First-principles data

SnHfCaSrO₆ (space group F4̄3m) was studied in r2SCAN, where its formation energy equals -3.06 eV/atom.

In the lab, SiO2 (quartz, P3121) shows a band gap of 9.0 eV (approximate). α-cristobalite SiO2 (space group P41212) was studied in HSE06@PBE, where its calculated energy gap equals 7.33 eV.

NbTaN₂ (space group Imm2) was studied in MACE-MPA-0 (machine-learned potential), where its formation energy equals -0.99 eV/atom.

InGaAl2Sb4 (space group P-4m2) (-1% uniaxial strain along [110]) was studied in PBE, where its length of lattice vector a equals 4.459 Å, its lattice constant c equals 12.68 Å, its mass density equals 4.778 g/cm^3, its mean nearest-neighbour distance equals 2.719 Å, its minimum distance from Ga to its nearest neighbors equals 2.708 Å and its distance from Ga to its farthest first-shell neighbor equals 2.708 Å.

CoAgCaAs₂ (space group I4̄m2) (-1% biaxial strain in the (001) plane) was studied in optB88-vdW, where its electronic density of states near the Fermi level (within about 0.4 eV) equals 0.735 states/eV per atom and its largest single-site spin moment (m_max) equals 1.210 μ_B.

PtZrSi (space group Pnma) (+3.6% shear strain between [001] and [010]) was studied in PBE, where its mean nearest-neighbour distance equals 2.561 Å, its minimum distance from Zr to its nearest neighbors equals 2.755 Å and its distance from Zr to its farthest first-shell neighbor equals 3.502 Å.

Within LDA, hafnium silicon telluride (space group P4/nmm) is found to have an electronic density of states near the Fermi level (within about 0.2 eV) of 0.174 states/eV per atom.

Ga2AlAs3 (space group Imm2) was studied in B3LYP, where its calculated energy gap equals 2.02 eV.

Within rSCAN, Si₂GeSn (space group Cm) is found to have an electronic density of states near the Fermi level (within about 0.4 eV) of 0.096 states/eV per atom.

Within PBE+D3(BJ), ZnAu₂SiH₈ (space group P3m1) is found to have an atomic volume of 13.4 A^3/atom.

Sr₂CP₂Cl₂ (space group C2/m) (-1% biaxial strain in the (001) plane) was studied in LDA, where its hole eff. mass (directional harmonic avg.) equals 0.709 m0, its strain-induced change in total energy equals 0.525 meV atom⁻¹ and its avg. in-plane stress (+ = tension) equals -0.344 GPa.

ReMoW₂S₈ (space group Cm) was studied in optB88-vdW, where its electronic density of states near the Fermi level (within about 0.4 eV) equals 0.232 states/eV per atom.

NbAlC₂ (space group P6̄) was studied in r2SCAN, where its atomic volume equals 11.6 A^3/atom.

Within PBE0, PbCdSeTe (space group Pmm2) is found to have a calculated energy gap of 1.69 eV.

Experimentally, Sn (I41/amd) has a volume of 27.06 Å³/atom (298 K, diffraction). Within PBEsol, BC8 elemental tin is found to have an atomic volume of 31.4 A^3/atom.

Within WC, K2NaAlF6 (space group Fm-3m) is found to have a CBM effective mass of 0.54 m0.

InBiGaAlSb4 (space group Ama2) was studied in LDA (remark: doubtful: it includes the strain energy of another functional's geometry), where its configurational energy (I4̄ ordering taken as zero) equals -0.967 meV atom⁻¹.

Cr₃TiN₂ (space group Imm2) was studied in PET-OMat-S (machine-learned potential) (remark: doubtful: it relaxed to a cell whose proportions differ from the given one's by over 8%), where its lowest optical phonon frequency at Γ (imaginary shown as negative) equals -134.2 cm^-1.

HfMoN2 (space group P-3m1) was studied in PBE, where its average vF equals 3.779 10⁵ m/s.

ReMoS₂Se₂ (space group P6̄m2) (-0.5% uniaxial strain along [1-100]) was studied in PBE+D3(BJ), where its length of lattice vector a equals 3.144 Å, its lattice constant c equals 12.55 Å, its mass density equals 7.773 g/cm^3, its mean nearest-neighbour distance equals 2.466 Å, its minimum distance from Mo to its nearest neighbors equals 2.399 Å and its distance from Mo to its farthest first-shell neighbor equals 2.403 Å.

HfEuO₂S (space group P4/mmm) (on the lattice of EuTiO2S) was studied in PBEsol (remark: doubtful), where its electronic density of states near the Fermi level (within about 0.2 eV) equals 0.304 states/eV per atom and its DOS spin polarization near EF equals 79.74 %.

TaSrSbO₆ (space group F4̄3m) was studied in PBEsol, where its total (electronic + ionic) dielectric constant equals 24.4.

Hg4SSe3 (space group Cm) was studied in MACE-MPA-0 (machine-learned potential), where its formation energy equals -0.19 eV/atom.

PbGeSi₂N₄O₂ (space group P1) was studied in LDA (remark: doubtful: it includes the strain energy of another functional's geometry), where its formation energy equals -1.08 eV/atom.